According to SevenNet-l3i5 (machine-learned potential), the platinum tin antimonide Pt5SnSb (P4/mmm, tetragonal) (at 3 GPa) has a volume per atom of 17.9 Å³ per atom. At the r2SCAN+rVV10 level, C14H8Se2 (Pbca, orthorhombic) (at 1 GPa) shows an effective mass of electrons of 1.96 m_e. According to SevenNet-l3i5 (machine-learned potential), CrMoCN (P3m1, trigonal) has a volume per atom of 9.7 Å³ per atom. According to DFT-LDA, SnSi4 (I41/amd) has a Hill shear modulus of 54.27 GPa, an E_VRH of 133.7 GPa, a C11 of 163.5 GPa, a C12 of 30.66 GPa and a C13 of 55.36 GPa. At the DFT (PBEsol) level, ordered Rb0.5K0.5Br0.5I0.5 (P4/mmm, tetragonal) (+1.6% biaxial strain in the (110) plane, other dimensions held) shows a lowest ω_opt(Γ) (< 0 if imaginary) of 25.19 1/cm, an ε_∞ (isotropic average) of 2.702 and a direction-averaged n(0) of 1.644. According to DFT (PBEsol), NiAuSn2 (P21/m) has a density of states N(E) averaged over approximately E_F ± 0.2 eV of 0.337 states/eV per atom. According to revTPSS, WC-type tantalum nitride has a density of states N(E) averaged over approximately E_F ± 0.2 eV of 0.033 states/eV per atom. According to DFT (PBEsol), Sr2GeO2Te2 (C2/m, monoclinic) has an effective mass of electrons of 1.45 m_e. At the PET-OMAD-S (machine-learned potential) level, TiTaAl intermetallic (P63/mmc, hexagonal) shows a K_0 of 136 GPa. At the r2SCAN meta-GGA level, Ge2SeS3 (Pmc21) shows a density of states N(E) averaged over approximately E_F ± 0.4 eV of 0.066 states/eV per atom. At the PBEsol+DMFT level, VMnCoNi intermetallic (Pmmm, orthorhombic) shows a largest long-lived d-shell local moment in the paramagnetic state of 1.209 μB, a max. d-shell μ_inst of 2.292 μB and a QP mass enhancement of 2.180. At the MACE-MPA-0 (machine-learned potential) level, Ba5TaSb3O15 (P3m1, trigonal) shows a Hill shear modulus of 30.75 GPa, an E_VRH of 84.17 GPa, a C11 of 192.7 GPa, a C12 of 83.43 GPa, a C13 of 61.13 GPa and a C33 of 169.0 GPa. According to DFT-LDA, ordered Sc2Cd0.5Zn0.5Cu (R-3m, rhombohedral) (-0.75% biaxial strain in the (0001) plane) has a density of states N(E) averaged over approximately E_F ± 0.2 eV of 0.946 states/eV per atom. According to SevenNet-0 (machine-learned potential), the vanadium rhodium gallium telluride V3RhGaTe8 (R3m, rhombohedral) has a Hill shear modulus of 11.00 GPa, an E_VRH of 28.69 GPa, a C11 of 38.17 GPa, a C12 of 12.35 GPa, a C13 of 18.11 GPa and a C33 of 49.43 GPa. According to SevenNet-0 (machine-learned potential), ilmenite-type MnGeO3 (R-3) has a volume per atom of 10.9 Å³ per atom. As measured, MnGeO3 (Pbca) has a volume of 12.07 Å³/atom (diffraction). At the r2SCAN meta-GGA level, the cesium sodium zinc sulfide CsNaZnS2 (C2/c, monoclinic) (+3% uniaxial strain along [100]) shows a computed lowest direct bandgap of 3.110 eV. According to HSE06 hybrid DFT, ScCoC2 (Amm2) has a density of states N(E) averaged over approximately E_F ± 0.2 eV of 0.207 states/eV per atom. At the MS-B86bl level, the lithium hafnium oxide LiHf3O6 (Cm, monoclinic) (remark: doubtful: it includes the strain energy of another functional's geometry) shows an enthalpy of formation of -3.02 eV per atom. At the r2SCAN meta-GGA level, USb2 (uranium diantimonide) (P4/nmm, tetragonal) shows a magnetic moment of 0.00 μB per atom. According to LDA (VWN), HfPdCuIn intermetallic (F-43m, cubic) has a density of states N(E) averaged over approximately E_F ± 0.2 eV of 0.395 states/eV per atom and an average Fermi velocity of 5.135 10⁵ m/s. According to DD-r2SCANH, elpasolite cesium sodium scandium chloride (+1% biaxial strain in the (001) plane) has a computed band gap of 7.71 eV. At the PET-OMAD-S (machine-learned potential) level, K4HClBr2 (P2/m, monoclinic) shows an enthalpy of formation of -1.46 eV per atom. At the r2SCAN+D3(BJ) level, the hafnium tin telluride HfSn2Te6 (C2/m, monoclinic) shows a density of 6.766 g/cm³, a ⟨d_NN⟩ of 2.900 Å, a lattice constant a of 15.04 Å, a b lattice parameter of 4.002 Å, a unit-cell parameter c of 9.904 Å and a β angle of the conventional unit cell of 103.5 °. According to r2SCAN meta-GGA, ordered In0.5Ga0.5Se0.25Te0.75 (R3m, rhombohedral) (-3.6% biaxial strain in the (0001) plane) has an average in-plane stress (σ_xx + σ_yy)/2 (tensile > 0) of -3.081 GPa. At the TM level, Ag2As2SeS (Pc) shows a density of states N(E) averaged over approximately E_F ± 0.4 eV of 0.436 states/eV per atom. According to DFT (PBEsol), ordered In1.5Ga0.5S2Te (Cm, monoclinic) (at 4.5 GPa) (remark: doubtful: the average over energy may be far from the value at the Fermi level itself, and can even change the other way) has a density of states N(E) averaged over approximately E_F ± 0.2 eV of 0.082 states/eV per atom. According to DFT (PBEsol), MgPdAu6 intermetallic (I4/mmm, tetragonal) (-0.8% biaxial strain in the (001) plane) has a density of states N(E) averaged over approximately E_F ± 0.2 eV of 0.299 states/eV per atom and an average in-plane stress (σ_xx + σ_yy)/2 (tensile > 0) of -0.981 GPa. At the PET-OMat-S (machine-learned potential) level, Ti3NbC2N2 (R3m, rhombohedral) (-3% uniaxial strain along [11-20]) shows a volume per atom of 10.1 Å³ per atom. At the MS2 level, Ta3Os intermetallic (Pm-3n, cubic) (-1.5% uniaxial strain along [110]) shows a density of states N(E) averaged over approximately E_F ± 0.2 eV of 0.579 states/eV per atom. At the DFT-LDA level, HgCoC4N4Se4 (I-4, tetragonal) shows a largest on-site spin moment of 2.409 μB. According to evGW0@r2SCAN, the strontium tin fluoride Sr3SnF2 (Cmcm, orthorhombic) (at 1 GPa) has a computed lowest direct bandgap of 1.860 eV and a median of the energy distribution of optical transitions of 3.069 eV. At the MEAM (force field) level, NiPt intermetallic (Amm2, orthorhombic) (+1% uniaxial strain along [001]) shows an elastic strain energy of 0.880 meV per atom and a uniaxial stress (tension positive) of 2.152 GPa.